First-principles data

Task: estimate the r2SCAN meta-GGA result for SrPt<sub>2</sub>O<sub>4</sub> in No. 131.
Answer: shear modulus μ 39 GPa and modulus of elasticity 97 GPa

Q: What does G0W0 from r²SCAN (with r²SCAN's spin-orbit coupling added) give for K<sub>4</sub>AuI<sub>3</sub> in No. 65?
A: The computed direct bandgap E<sub>g</sub>,dir (G0W0 with SOC) is 5.41 eV and the computed ΔE<sub>g</sub> (direct minus fundamental, SOC-corrected G0W0) is 0.00 eV.

Q: What does HSE06 hybrid DFT give for GaAlN2 in P3m1?
A: The computed band gap is 4.21 eV.

Q: What does r2SCAN meta-GGA give for Cu4Au5Al in P4/m?
A: The average volume per atom is 14.8 Å³ per atom.

Task: estimate the r2SCAN meta-GGA result for BiGaO<sub>3</sub> in No. 7.
Answer: heat of formation -1.67 eV atom⁻¹

Q: What does r²SCAN+U give for CoAlB2O6 in C2/c?
A: The four-phonon contribution to the total scattering rate of heat-carrying phonons at 300 K (BTE, r2SCAN+U) is 1.6 %.

Q: What does the Boltzmann equation for a metal (on r²SCAN's electron-phonon coupling, with PBEsol's spin-orbit correction) give for Ca<sub>2</sub>Pd<sub>2</sub>Pt<sub>2</sub>P<sub>3</sub> in No. 119?
A: The r2SCAN electron mean free path at 300 K, including any spin-orbit correction is 4.9 nm, the intrinsic (phonon-limited) resistivity ρ at 300 K is 50.63 μΩ·cm, the r2SCAN square-wire resistivity ρ (w = 8 nm, T = 300 K, any SOC correction included) is 54.6 μΩ·cm, the r2SCAN Drude scattering time τ of electrons at 300 K, including any SOC correction is 9.2 fs, the ρ<sub>max</sub>/ρ<sub>min</sub> over directions (r2SCAN, SOC-corrected where applicable) is 3.10 and the minimum over directions of the phonon-limited resistivity ρ at 300 K (r2SCAN, with SOC correction if any) is 39.20 μΩ·cm.

Q: What does r2SCAN meta-GGA give for SmTaO<sub>4</sub> in No. 15?
A: The frequency of the highest optical mode at q = 0 neglecting LO–TO splitting is 818 1/cm, the Raman shift of the strongest line from 120 to 400 cm⁻¹ is 345 1/cm, the scattering efficiency S of the strongest band at Raman shifts from 120 to 400 cm⁻¹ is 166.1 10⁻⁹ per cm and steradian, the integrated intensity of the strongest Raman peak between 120 and 400 cm⁻¹ relative to the whole spectrum is 19 % and the total Raman scattering efficiency in the 120–400 cm⁻¹ range (excluding LO modes) is 405.3 10⁻⁹ per cm and steradian.

Task: estimate the r2SCAN meta-GGA result for GaZr<sub>2</sub>SbO<sub>8</sub> in No. 71.
Answer: shear modulus μ 99 GPa and modulus of elasticity 257 GPa

Q: What does r²SCAN0 give for CaLu2O4 in Fd-3m?
A: The static dielectric constant ε<sub>0</sub> is 11.5.

Q: What does r²SCAN+rVV10 give for CdBe<sub>4</sub>Te<sub>5</sub> in No. 115?
A: The theoretical density is 5.32 g cm⁻³ and the formation energy with respect to competing phases is 34 meV per atom.

Measurements on LuBO3 (R-3c) find a linear thermal expansion coefficient of 1.5 10⁻⁶/K (calcite, along a) and a linear thermal expansion coefficient of -0.33 10⁻⁶/K (in the basal plane, 293 K, high-temperature powder XRD).
Task: estimate the r²SCAN, quasi-harmonic to first order result for beta-LuBO<sub>3</sub>.
Answer: mean linear thermal expansion coefficient at 300 K from r2SCAN 3.5 10⁻⁶/K, r²SCAN mean coefficient of linear thermal expansion (CLTE) between 300 and 1000 K 4.6 10⁻⁶/K, mode-averaged Grüneisen parameter at 300 K calculated with the r²SCAN functional 0.67, r2SCAN thermal pressure coefficient at 300 K 1.59 MPa/K, linear thermal expansion coefficient along the a axis at 300 K (r2SCAN) -0.7 10⁻⁶/K and coefficient of thermal expansion α<sub>b</sub> in the b direction at 300 K calculated with r2SCAN -0.7 10⁻⁶/K

Q: What does r²SCAN+rVV10 give for the (118) BaMgBi<sub>2</sub> surface in No. 139?
A: The surface energy per unit area is 0.64 J/m².

Q: What does r²SCAN+U+rVV10 give for Cu2SiO3 in Pmmn (remark: without LO-TO splitting)?
A: The top zone-centre optical mode is 1110 1/cm.

Task: estimate the r2SCAN meta-GGA result for LiPtAl2 in Fm-3m.
Answer: heat of formation -0.89 eV atom⁻¹

Task: estimate the r2SCAN meta-GGA result for RuSiSe in P21/c.
Answer: average volume per atom 16.4 Å³ per atom

Task: estimate the r²SCAN, from the optical spectrum result for ScCu<sub>3</sub>Al<sub>2</sub> in No. 164.
Answer: conduction-electron plasma energy 5.41 eV

Q: What does rev-vdW-DF2 give for Hf<sub>2</sub>Te<sub>3</sub> in No. 194?
A: The average volume per atom is 26.9 Å³ per atom.

Q: What does rev-vdW-DF2 give for SiCO<sub>4</sub> in No. 82?
A: The heat of formation is -1.90 eV atom⁻¹.

Task: estimate the r2SCAN meta-GGA result for Ga in No. 136.
Answer: imaginary part of the interband dielectric function averaged over 800–2500 nm 64.6, average C<sub>abs</sub>/V of a small sphere in water (λ = 700–1350 nm) 1.6 μm² per μm³ and average C<sub>abs</sub>/V of a small sphere in water (λ = 400–700 nm) 6.9 μm² per μm³

Task: estimate the r2SCAN meta-GGA result for ordered Sn<sub>0.75</sub>Ge<sub>0.25</sub>O<sub>2</sub> in No. 65.
Answer: heat of formation -1.83 eV atom⁻¹

Task: estimate the r²SCAN+rVV10 result for Ag<sub>2</sub>CdGeTe<sub>3</sub>Se in No. 8.
Answer: K<sub>0</sub> 45 GPa

Q: What does r²SCAN+rVV10 give for CsScO2 in Pbca?
A: The net magnetic moment μ is 0.00 μ_B/atom.

Task: estimate the r2SCAN meta-GGA result for Ca<sub>4</sub>ZrN<sub>3</sub> in No. 11.
Answer: net magnetic moment μ 0.00 μ_B/atom

Task: estimate the r2SCAN meta-GGA result for Sr<sub>2</sub>Rh<sub>3</sub>Ir<sub>2</sub>B<sub>4</sub> in No. 22.
Answer: K<sub>0</sub> 181 GPa

Task: estimate the r2SCAN meta-GGA result for the (110) MgNi surface in No. 221.
Answer: surface energy per unit area 1.31 J/m²

Q: What does HSE06 hybrid DFT give for NiGeO<sub>2</sub> in No. 1?
A: The highest Γ-point phonon frequency without LO–TO splitting (HSE06) is 786 1/cm, the Raman scattering efficiency of the strongest peak above 50 cm⁻¹ (HSE06) is 381.6 10⁻⁹ per cm and steradian, the total Raman scattering efficiency above 50 cm⁻¹ (HSE06, LO modes excluded) is 1293.4 10⁻⁹ per cm and steradian, the integrated intensity of the strongest Raman mode normalized to the total spectral area, calculated with HSE06 is 30 % and the position of the strongest Raman peak (HSE06) is 103 1/cm.

Task: estimate the r²SCAN+rVV10 result for Cs<sub>2</sub>TlPbF<sub>6</sub> in No. 225.
Answer: heat of formation -2.54 eV atom⁻¹

Task: estimate the r2SCAN meta-GGA result for the (201) Zr<sub>2</sub>O surface in No. 58.
Answer: work function Φ 2.99 eV

Q: What does r2SCAN meta-GGA give for K<sub>2</sub>SiS<sub>4</sub> in No. 2?
A: The theoretical density is 2.07 g cm⁻³, the formation energy with respect to competing phases is 5 meV per atom and the atomisation energy per atom is 3.71 eV atom⁻¹.

Task: estimate the r2SCAN meta-GGA result for AgPbO<sub>2</sub> in No. 166.
Answer: net magnetic moment μ 0.00 μ_B/atom

Q: What does r2SCAN meta-GGA give for BaZn3O4 in Cmc21?
A: The shear modulus μ is 41 GPa and the modulus of elasticity is 108 GPa.